DFT results

rhombohedral lanthanum cobaltite / r2SCAN / formation energy from the elements: -2.54 eV/atom [experiment: formation enthalpy = -1232 kJ/mol, or -2.554 eV/atom (powder, 298.15 K, acid solution calorimetry)]
MgBeH4 in Pnma / r2SCAN / volumetric mass density: 1.14 g/cc / signed distance to the hull of all other phases (positive above): 13 meV per atom / atomization energy per atom: 2.64 eV/atom
MoNiB in Pnma, (001) surface plane, non-spin-polarized / r2SCAN / electron work function: 4.80 eV
BaLaSiN3 in Cmce / r2SCAN+rVV10 / magnetic moment: 0.00 Bohr magnetons per atom
Ca3Al2Hf2SiO12 in I-42d / r2SCAN / mean atomic volume: 12.0 Å³/atom
pentaniobium trisilicide in I4/mcm, (211) surface plane / r2SCAN / surface formation energy: 2.63 J/m²
Ti4N5 in P-1, (131) surface plane / r2SCAN / electron work function: 3.80 eV
Ir2BiSb5 in C2/m, (110) surface plane / r2SCAN (remark: on the BiSb2 side of (110), with the saddle 0.01 eV below the gas) / H2 dissociation barrier starting from the gas-phase molecule at the r2SCAN level: 0 eV
Ni4TiGe3O12 in R-3 / r2SCAN / calculated E_gap: 2.48 eV
Hf2ZnGe3Se in P4/nmm / r2SCAN / volumetric mass density: 9.62 g/cc / signed distance to the hull of all other phases (positive above): 7 meV per atom / atomization energy per atom: 4.70 eV/atom / DOS at EF: 0.16 per eV per atom
Ti5Pt2Cu3In3Sn2 in Cm / r2SCAN / rigidity modulus: 59 GPa / Young's modulus E: 153 GPa
Ga2Si2O7 in P21/c / r2SCAN / volumetric mass density: 4.24 g/cc / signed distance to the hull of all other phases (positive above): 32 meV per atom / atomization energy per atom: 5.74 eV/atom